First-principles data

Calculations on SnSbTe₃ (space group R-3) with r2SCAN+rVV10 yield a volume of 34.8 Å³/atom.

As measured, Mn2CrSbO6 (P21/c) has a volume of 10.63 Å³/atom (300 K, diffraction). With r2SCAN+U+rVV10, we obtain for Mn₂CrSbO₆ (space group R3) a volume of 11.2 Å³/atom.